We ran DFT-HSE06 on the Hf-Ta-Ru compound Hf2TaRu (P4/mmm, #123) (remark: doubtful: it includes the strain energy of another functional's geometry) and found that its formation energy is -0.4 eV per atom.

We ran rev-vdW-DF2 on NbTeSeI2 (C2/m) and found that its formation energy is -0.7 eV per atom.

When Pt4SSe4Te3 (Pm, #6) is calculated with MACE-MPA-0 (machine-learned potential) (remark: doubtful: it includes the strain energy of another functional's geometry), the formation energy is -0.4 eV per atom.

Experiment gives Nb2C (β) a formation enthalpy of -195 kJ/mol (298.15 K). We ran GAM on beta-Nb2C (remark: doubtful: it includes the strain energy of another functional's geometry) and found that its formation energy is -0.2 eV per atom.

When the Zr-Ta-Ir compound ZrTa5Ir2 (P-4m2, #115) is calculated with BEEF-vdW, the formation energy is -0.4 eV per atom.

When Mn4GeS8 (F-43m) is calculated with DFT-PBEsol, the formation energy is -0.6 eV per atom.

We ran DFT-r2SCAN on K2MnI5 (potassium manganese iodide) (I4mm, #107) and found that its formation energy is -1.3 eV per atom.

We ran MACE-MPA-0 (machine-learned potential) on GdAgSi (gadolinium silver silicide) (P-62m, #189) and found that its formation energy is -0.6 eV per atom.

We ran optPBE-vdW on HfNi2Te3 (hafnium nickel telluride) (C2/m, #12) (remark: doubtful: it includes the strain energy of another functional's geometry) and found that its formation energy is -0.4 eV per atom.

When the Y-Au-Ga compound YAu3Ga2 (C2/m, #12) is calculated with DFT-HSE06 (remark: doubtful: it includes the strain energy of another functional's geometry), the formation energy is -0.6 eV per atom.

When the Mg-Hf-Ir compound MgHf5Ir6 (Immm, #71) is calculated with DFT-PBEsol, the formation energy is -0.8 eV per atom.

We ran DFT-r2SCAN on TiWO4 (titanium tungsten oxide) (C2/m, #12) and found that its formation energy is -2.5 eV per atom.

We ran DFT-HSE06 on Cs2IBr3F2 (I4mm, #107) and found that its formation energy is -1.5 eV per atom.

In the lab, LaCrO3 (Pnma) shows a formation enthalpy of -1536 kJ/mol (298.15 K, from solid-state cell emf measured at 875-1175 K). When rhombohedral perovskite LaCrO3 is calculated with DFT-PBEsol (remark: not the ground state), the formation energy is -2.9 eV per atom.

When SnPbSi4Ge6 (C2, #5) is calculated with rVV10, the formation energy is 0.1 eV per atom.

When NiMoO4 (C2/m) is measured, the formation enthalpy is -251.3 kcal/mol, or -1.816 eV/atom (298 K). We ran DFT-HSE06 on α-NiMoO4 (remark: doubtful: it includes the strain energy of another functional's geometry) and found that its formation energy is -1.8 eV per atom.